Experiment gives Al1 N1 (P63mc) an ionisation energy of 9.5 eV (air-exposed epitaxial film, unchanged after sputter and anneal, synchrotron ARUPS). We ran vdW-DF-cx on Al1 N1(11-20) surface (film thickness 7.8 Å) and found that its ionization potential (IP) is 5.7 eV.

When neutral antisite selenium on the sulfur sublattice (Se$_\text{S}$) in a sheet of S1 Se1 W1 (supercell size: 36 atoms) is calculated with HSE06@PBE (remark: doubtful), the ionization potential (IP) is 5.9 eV.

In the lab, the (110) surface of GaAs (F-43m) shows an ionisation energy of 5.56 eV ((110) face). When the (110) surface of zinc-blende GaAs in F-43m (4.1 Å film) is calculated with revPBE+D3, the ionization potential (IP) is 5.0 eV.

When a sheet of In3GaSe4 in Cm (1 layer) is calculated with PBE+D3(BJ) (remark: doubtful), the ionization potential (IP) is 5.9 eV.